compound	symmetry	case	functional	remark	theoretical band gap [eV]	experiment
indium gallium aluminum arsenide (InGaAlAs3)	Pmm2	-0.75% uniaxial strain along [001]	r2SCAN+D3(BJ)	-	1.0	-
ZrRuSi	P-62m	+3% biaxial strain in the (11-20) plane	DFT (r2SCAN)	-	0.0	unstrained ZrRuSi (Fe2P type, P-62m): band gap = 0 eV (a metal, no gap)
zincblende gallium antimonide	F-43m	+1.6% uniaxial strain along [001]	DFT (r2SCAN)	-	0.3	unstrained GaSb (zincblende, F-43m): band gap = 0.73 eV (300 K)
Cu2H2OS	Pm	-	HSEsol	-	1.3	-
zinc tin oxide (Zn2Sn3O8)	C2/m	at 4.5 GPa	DFT (r2SCAN)	-	2.2	-
Ge3Cl8	P21/c	+1.6% uniaxial strain along [010]	DFT (LDA)	-	1.4	-
NbCrCSi	R3m	at 3 GPa	DFT-PBEsol	-	0.0	-
GeGa2Se2Te2	R-3m	-	DFT (LDA)	-	0.0	-
niobium disulfide	R3m	at 8 GPa	PBE+D3(BJ)	-	0.0	NbS2 (2H, P63/mmc) at ambient pressure: band gap = 0 eV (a metal, no gap)
Ge5Si7	Cm	+0.5% biaxial strain in the (001) plane	DFT-PBEsol	-	0.4	-
barium aluminum zirconium oxide (BaAl2ZrO6)	P4/mmm	-	HSE03	-	2.8	-
Cd2ZnSeTe2	P3m1	-	hybrid DFT (HSE06)	-	1.2	-
Zn4P2S	P4/mmm	on the lattice of Zn4As2S	WC	-	0.0	-
Ge9C	Cm	-	GFN1-xTB (tight binding)	-	0.0	-
zirconium hafnium oxide (Zr3HfO8)	Amm2	-3% uniaxial strain along [100], other dimensions held	DFT-PBE	-	4.2	-
W3MoSe8	-	sheet, on the lattice of W3MoS8	HSE06@PBE	-	1.9	-
Zn2GeSiN4	Pc	-3% biaxial strain in the (010) plane	HSE06@PBE	-	4.5	-
Li2S	Pn-3m	-	HSE06+D4	-	3.9	-
barium tin hafnium oxide (BaSnHf2O6)	P4/mmm	-	GW (G0W0 from PBE)	-	4.1	-
titanium dioxide	Fd-3m	-	GLLB-SC	-	5.7	TiO2 (phase not stated): band gap = 3.0 eV (298 K)
titanium chromium carbide (TiCrC2)	R-3m	-3.6% uniaxial strain along [0001]	DFT-PBEsol	-	0.0	-
YNbO4	P-4m2	-	HSEsol	-	3.1	YNbO4 (monoclinic fergusonite, C2/c): band gap = 4.56 eV (powder, 300 K, diffuse reflectance)
barium zirconium tin oxide (Ba2ZrSnO6)	P4/mmm	-	DFT-PBEsol	-	2.3	BaZr0.5Sn0.5O3 (alloy, Pm-3m): band gap = 4.2 eV (UV-vis diffuse reflectance at room temperature)
Sr2ScMnO5F	Pmmm	-	HSEsol	not the ground state	0.0	-